Crystal, Symmetry, System, Method, Average volume per atom [Å3/atom], experimental value
Na2SnGeCl6, R3, -1.5% uniaxial strain along [1-100], r²SCAN, 30.1, -
4H-ZnS, -, -, MACE-MPA-0+D3(BJ) (machine-learned potential), 19.5, "volume = 19.81 Å³/atom (4-layer polytype, diffraction)"
Ga₃AlNAs₃, "Amm2, #38", -, r²SCAN, 19.7, -
RbKCa₂P₂, "P4mm, #99", -, TPSSh, 32.6, -
Ag5Zn, Pmmm, -, PBEsol, 16.2, -
InAl2P2N, Imm2, -, r²SCAN, 18.3, -
Ti₄C₂SbP, "P-6m2, #187", -, PBEsol, 13.4, -
Ta₂GaC, "R-3m, #166", -, PET-MAD-S 1.6 (machine-learned potential), 14.2, -